First-principles data

At the vdW-DF2 level, rhombohedral Sb2Se3 shows a frequency of the lowest Γ-point optical mode (negative values denote imaginary frequencies) of 32.48 cm-1.
At the PBE level, SnSiO4 in I41md shows a ρ of 5.635 g/cc, an average distance from each atom to its closest neighbor of 1.824 angstrom, a unit-cell parameter a of 6.465 angstrom, a lattice parameter c of 5.944 angstrom and an average of the 6 shortest interatomic distances from the Si site of 1.860 angstrom.
According to RPBE, a two-dimensional crystal of WTe2 has a frequency of the lowest Γ-point optical mode (negative values denote imaginary frequencies) of 116.6 cm-1.
According to MACE-MPA-0 (machine-learned potential), rutile MnF2 in P42/mnm (biaxially strained by +2.4% in the (001) plane) (remark: not the ground state; without LO-TO splitting) has a top zone-centre optical mode of 348 cm-1. In experiments on unstrained MnF2 (P42/mnm), the highest zone-centre phonon is 476 cm⁻¹ (polarized Raman scattering at room temperature).
According to LDA (VWN), Sn3SiS8 in P-3m1 (in the unit cell of Sn3SiSe8) has a theoretical band-gap energy of 0.46 eV.
According to r2SCAN, In6P5As in C222 has a V/N of 26.2 Å³/atom.
At the SevenNet-l3i5 (machine-learned potential) level, CuAu-I ordered GaInAs2 in P-4m2 (biaxially strained by -1.5% in the (001) plane) shows an E(ε) − E(0) of 3.024 meV/atom and an average in-plane stress (tensile positive) of -1.224 GPa.
At the mBJ+SOC level, In4GaYN6 in Cm shows a theoretical minimum direct energy gap of 1.727 eV.
According to LDA, In3P2As in P3m1 (biaxially strained by +0.75% in the (0001) plane) has a lattice strain Δd/d0 of the (0001) planes of -0.463 %.
At the PBE level, Ag in Fm-3m shows a C44 of 43.98 GPa, a Poisson's ratio (Hill) of 0.359, a polycrystalline longitudinal sound velocity of 3.623 km/s, an aggregate shear-wave velocity VS of 1.700 km/s and a ΘD (elastic) of 218.2 K. In the lab, Ag (Fm-3m) shows a C44 of 46.1 GPa (A1, single crystal, 298 K, adiabatic), a Poisson's ratio of 0.37 (fcc, 298 K), a longitudinal speed of sound of 3704 m/s (293 K), a transverse speed of sound of 1.61 km/s (isotropic) and a Debye temperature of 225 K (compiled low-temperature limit).
At the PET-OMAD-S (machine-learned potential) level, SnGe3S4 in Pm shows a V/N of 20.8 Å³/atom.
According to PBEsol, Ru2GeSi in P4/mmm (biaxially strained by +2% in the (110) plane) has a V/N of 13.2 Å³/atom.